DFT results

ThCrAsO (space group P4/nmm) by r2SCAN -> largest site-resolved magnetic moment 3.37 μ_B, μ_0M_s 0.00 T, absolute DOS spin polarization at EF 0.0 %, energy of the lowest non-ferromagnetic order relative to the ferromagnetic state -515 meV per magnetic atom
Sc5MnSi4 (space group C2/m) by PBE -> largest site-resolved magnetic moment 2.05 μ_B, μ_0M_s 0.00 T, absolute DOS spin polarization at EF 0.0 %, energy of the lowest non-ferromagnetic order relative to the ferromagnetic state -36 meV per magnetic atom
V3O5F (space group Pmn21) by PBE -> largest site-resolved magnetic moment 1.08 μ_B, μ_0M_s 0.50 T, absolute DOS spin polarization at EF 100 %, energy of the lowest non-ferromagnetic order relative to the ferromagnetic state 36 meV per magnetic atom
Mn2O(BO3) (space group P21/c) by r2SCAN+U -> largest site-resolved magnetic moment 4.16 μ_B, μ_0M_s 0.00 T, energy of the lowest non-ferromagnetic order relative to the ferromagnetic state -13 meV per magnetic atom
Pt3K2O8 (space group C2/m) by r2SCAN+rVV10 (remark: the magnetic order is undecided) -> largest site-resolved magnetic moment 0.22 μ_B, μ_0M_s 0.00 T, absolute DOS spin polarization at EF 0.0 %, energy of the lowest non-ferromagnetic order relative to the ferromagnetic state 0.0 meV per magnetic atom
iron phosphate (space group I-43d) by r2SCAN+U -> largest site-resolved magnetic moment 3.86 μ_B, μ_0M_s 0.00 T, energy of the lowest non-ferromagnetic order relative to the ferromagnetic state -20 meV per magnetic atom; vs experimental value: FePO4 (Pnma): ordered moment 4.15 μB (for Fe, at 2 K, by neutron diffraction, on a powder)
chromium(III) arsenite (space group Pnma) by r2SCAN+U (remark: the magnetic order is undecided) -> largest site-resolved magnetic moment 2.51 μ_B, μ_0M_s 0.66 T, energy of the lowest non-ferromagnetic order relative to the ferromagnetic state 0.0 meV per magnetic atom
NiLaSrO4 (space group Cmcm) by r2SCAN -> largest site-resolved magnetic moment 0.82 μ_B, μ_0M_s 0.00 T, energy of the lowest non-ferromagnetic order relative to the ferromagnetic state -11 meV per magnetic atom
C15 LuFe2 (space group Fd-3m) by r2SCAN -> largest site-resolved magnetic moment 2.51 μ_B, μ_0M_s 0.92 T, absolute DOS spin polarization at EF 74 %, energy of the lowest non-ferromagnetic order relative to the ferromagnetic state 82 meV per magnetic atom; vs experimental value: ordered moment 1.67 μB (for Fe, polarized neutron scattering), saturation moment per atom 0.95 μB (lower end of the range 2.85-3.00 quoted from two earlier measurements)
CsFe2O4 (space group P-1) by r2SCAN+U (remark: the magnetic order is undecided) -> largest site-resolved magnetic moment 3.97 μ_B, μ_0M_s 0.00 T, energy of the lowest non-ferromagnetic order relative to the ferromagnetic state -24 meV per magnetic atom
VCr2S3 (space group P63/mcm) by r2SCAN -> largest site-resolved magnetic moment 3.40 μ_B, μ_0M_s 0.00 T, absolute DOS spin polarization at EF 0.0 %, energy of the lowest non-ferromagnetic order relative to the ferromagnetic state -157 meV per magnetic atom
GaFeLa2O6 (space group R-3) by r2SCAN -> largest site-resolved magnetic moment 3.89 μ_B, μ_0M_s 0.00 T, energy of the lowest non-ferromagnetic order relative to the ferromagnetic state -31 meV per magnetic atom
niobium tetrafluoride (space group C2/m) by r2SCAN+rVV10 -> largest site-resolved magnetic moment 0.34 μ_B, μ_0M_s 0.00 T, energy of the lowest non-ferromagnetic order relative to the ferromagnetic state -43.2 meV per magnetic atom
Co2MnSc3C3 (space group Cccm) by r2SCAN -> largest site-resolved magnetic moment 2.56 μ_B, μ_0M_s 0.00 T, absolute DOS spin polarization at EF 0.0 %, energy of the lowest non-ferromagnetic order relative to the ferromagnetic state -65 meV per magnetic atom
Rb2AgRuCl6 (space group C2/m) by r2SCAN+rVV10 -> largest site-resolved magnetic moment 0.72 μ_B, μ_0M_s 0.00 T, energy of the lowest non-ferromagnetic order relative to the ferromagnetic state -2 meV per magnetic atom
SnPdTi (space group P63/mmc) by r2SCAN -> largest site-resolved magnetic moment 0.97 μ_B, μ_0M_s 0.00 T, absolute DOS spin polarization at EF 0.0 %